Calculated properties

Q: What does PET-OMat-S (machine-learned potential) give for orthorhombic TiTaAl4 (F222)?
A: The E_f is -0.16 eV atom⁻¹.

As measured, Mo3Si (Pm-3n) has a formation enthalpy of -125 kJ/mol (give or take 0.016, at 298 K, by combustion calorimetry).
Task: estimate the PBEsol result for A15 trimolybdenum silicide.
Answer: E_f -0.37 eV atom⁻¹

Q: What does SevenNet-0 (machine-learned potential) give for orthorhombic Nb2S5 (Pmmn)?
A: The E_f is -0.68 eV atom⁻¹.

In experiments on AlAsO4 (P3121), the formation enthalpy is -1431.1 kJ/mol (298.15 K).
Q: What does PBE give for tetragonal AlAsO4 (aluminum orthoarsenate) (P-421m) (remark: doubtful: it includes the strain energy of another functional's geometry)?
A: The E_f is -1.67 eV atom⁻¹.

Q: What does r2SCAN give for orthorhombic ordered NiIn0.25Ga0.25Al0.5 (Pmmm) (remark: doubtful: it includes the strain energy of another functional's geometry)?
A: The E_f is -0.44 eV atom⁻¹.

Q: What does PBEsol give for Cd2SeTe (P-4m2)?
A: The E_f is -0.46 eV atom⁻¹.

Task: estimate the PBEsol result for monoclinic InScAl2O6 (Cm).
Answer: E_f -2.74 eV atom⁻¹

Q: What does optB86b-vdW give for tetragonal Pb2NbRuO6 (P4/mmm) (remark: doubtful: it includes the strain energy of another functional's geometry)?
A: The E_f is -1.74 eV atom⁻¹.

Task: estimate the MACE-MPA-0 (machine-learned potential) result for monoclinic Ga2AlSb3 (Cm).
Answer: E_f -0.17 eV atom⁻¹

Q: What does LDA give for tetragonal ordered Sn0.5Ge0.25Si0.25 (P-4m2)?
A: The E_f is 0.08 eV atom⁻¹.

Task: estimate the SevenNet-l3i5 (machine-learned potential) result for orthorhombic Pb3ZrSn2O9 (Amm2).
Answer: E_f -1.73 eV atom⁻¹

Task: estimate the PET-OMat-S (machine-learned potential) result for monoclinic SnGeScSb3Te8 (Pm).
Answer: E_f -0.16 eV atom⁻¹

Q: What does PBE give for orthorhombic Ge2BiGa3S8 (C222)?
A: The E_f is -0.28 eV atom⁻¹.

Q: What does MACE-MPA-0+D3(BJ) (machine-learned potential) give for monoclinic ordered Ge0.25Si0.75O2 (C2)?
A: The E_f is -2.69 eV atom⁻¹.

Q: What does PBE give for SrYPt4C4 (F222) (remark: doubtful: it includes the strain energy of another functional's geometry)?
A: The E_f is 0.27 eV atom⁻¹.

Task: estimate the PBE result for monoclinic Zr3TiSiAl3 (Pm).
Answer: E_f -0.45 eV atom⁻¹

Q: What does PBE+D3(BJ) give for Ga2AlB3As6 (P3m1)?
A: The E_f is 0.17 eV atom⁻¹.

Task: estimate the PET-MAD-S 1.6 (machine-learned potential) result for cubic Zn2Si (Fd-3m).
Answer: E_f 0.43 eV atom⁻¹

Task: estimate the PET-OMAD-S (machine-learned potential) result for rhombohedral ordered Sn0.1Si0.4Ge0.5 (R3m).
Answer: E_f 0.05 eV atom⁻¹

Q: What does PBEsol give for tetragonal Ce2MnN2Cl2 (I4/mmm)?
A: The E_f is -1.56 eV atom⁻¹.

Q: What does MACE-MPA-0+D3(BJ) (machine-learned potential) give for MgPbZnS3 (Imm2)?
A: The E_f is -0.85 eV atom⁻¹.

As measured, Ta5Si3 (I4/mcm) has a formation enthalpy of -335.4 kJ/mol.
Task: estimate the optB88-vdW result for alpha-pentatantalum trisilicide (I4/mcm) (remark: doubtful: it includes the strain energy of another functional's geometry).
Answer: E_f -0.52 eV atom⁻¹

Q: What does PBEsol give for Ge4S4SeTe3 (R3m)?
A: The E_f is -0.13 eV atom⁻¹.

Task: estimate the PBE result for Zr6VTe2 (P-62m).
Answer: E_f -0.44 eV atom⁻¹

Task: estimate the PET-OMAD-S+D3(BJ) (machine-learned potential) result for monoclinic YGaAl4N6 (Cm).
Answer: E_f -1.32 eV atom⁻¹

Task: estimate the LAK result for TaWMo2P4 (Pmm2) (remark: doubtful: it includes the strain energy of another functional's geometry).
Answer: E_f -0.62 eV atom⁻¹

Task: estimate the r2SCAN result for AgAuO (Cmme).
Answer: E_f -0.12 eV atom⁻¹

Q: What does LDA give for hexagonal Ni2Cu3Al3 (P-6m2) (remark: doubtful: it includes the strain energy of another functional's geometry)?
A: The E_f is -0.27 eV atom⁻¹.

Q: What does PBE give for orthorhombic Ti2VCN2 (Imm2)?
A: The E_f is -1.32 eV atom⁻¹.

Task: estimate the PBE result for YScInN3 (Cmmm).
Answer: E_f -1.05 eV atom⁻¹

Q: What does PBE give for ZrNiGeSi (Pmn21) (remark: doubtful: it includes the strain energy of another functional's geometry)?
A: The E_f is -0.51 eV atom⁻¹.

Q: What does r2SCAN+rVV10 give for trigonal NbMoS3Se (P3m1) (remark: doubtful: it includes the strain energy of another functional's geometry)?
A: The E_f is -1.06 eV atom⁻¹.